Simulation summary

Fe₂TaB₂ (P2₁/m) | DFT (r2SCAN) | local magnetic moment on Ta -0.07 Bohr magnetons
Y₄N₂S₃ (Pnnm) | DFT (r2SCAN) | electron band mass 1.00 m0
Pd6PtGe2 (R-3m) | DFT (r2SCAN) | mean atoms-in-molecules (AIM) charge on Pd -0.11 e | mean atoms-in-molecules (AIM) charge on Pt -0.39 e | mean atoms-in-molecules (AIM) charge on Ge 0.53 e
B2 LuAu (Pm-3m) | DFT (r2SCAN) | elastic stiffness constant C11 152 GPa | elastic stiffness constant C12 84.7 GPa | elastic stiffness constant C44 46.8 GPa
3R-Nb₂CS₂ | r2SCAN+rVV10 | cell volume per atom 16.0 Å3/atom [observed: volume = 15.76 Å³/atom (diffraction)]
NpSrRa₂O₆ (P2₁/c) | DFT (r2SCAN) | ΔHf -3.20 eV atom⁻¹
Al₈Ir₂Mo (Immm) | DFT (r2SCAN) | net magnetization 0.039 T | P(EF) 30 %
Ba2NiMnClF7 (P21/m) | r2SCAN+U | net magnetization 0.18 T